Crystal  Space group  System  experiment  Functional  Remark  Result
hexagonal Ca2Zn2SiAl  P-6m2  -  -  PBEsol  -  formation energy from the elements -0.33 eV per atom
trigonal In2NAs  P3m1  biaxially strained by -1.5% in the (10-10) plane  -  rSCAN  -  average DOS within approximately ±0.2 eV of the Fermi level 0.143 states/eV per atom
TaRuN  P4/nmm  -  -  optPBE-vdW  -  formation energy from the elements -0.64 eV per atom
ZrMo2Se8  P-3m1  -  -  r2SCAN+D3(BJ)  -  effective mass of electrons 0.72 m0
rhombohedral Mg2CdZnS4  R3m  -  -  r2SCAN  -  volume 17.9 Å³ per atom
orthorhombic LaMoN3  Pmc21  -  -  PBEsol  doubtful: it relaxed to a cell whose proportions differ from the given one's by over 8%  ε_∞ (isotropic average) 14.95; n_avg (long-wavelength limit, mean over directions) 3.866
tetragonal AuAlSe2  P42/m  -  -  PBEsol  without LO-TO splitting  ω_max(Γ) 419 cm⁻¹
tetragonal ordered Hg0.5Zn0.5Se  I-42d  -  -  Stillinger-Weber (force field)  without LO-TO splitting  ω_max(Γ) 313 cm⁻¹
tetragonal MgAg2SnSe4  P-42m  uniaxially strained by +3% along [001]  -  r2SCAN  -  computed bandgap 0.40 eV
tetragonal BaNbAuAs2  I-4m2  -  -  AM05  -  volume 23.2 Å³ per atom
moganite (SiO2)  C2/c  -  volume = 12.67 Å³/atom (298 K, diffraction)  BKS (force field)  doubtful  volume 12.1 Å³ per atom
cubic MgInCu4  F-43m  -  -  WC  -  computed bandgap 0.00 eV
Ta3CrMo2Co3Pt3  P-1  -  -  r2SCAN  doubtful  bulk modulus B 207 GPa
monoclinic Al2SSe2  Cm  -  -  LDA  doubtful  effective mass of electrons 0.23 m0
Nb4Mo3Pt  Pmmm  -  -  r2SCAN  -  volume 16.7 Å³ per atom
orthorhombic FrNiH  Cmcm  -  -  LDA  -  average DOS within approximately ±0.2 eV of the Fermi level 0.528 states/eV per atom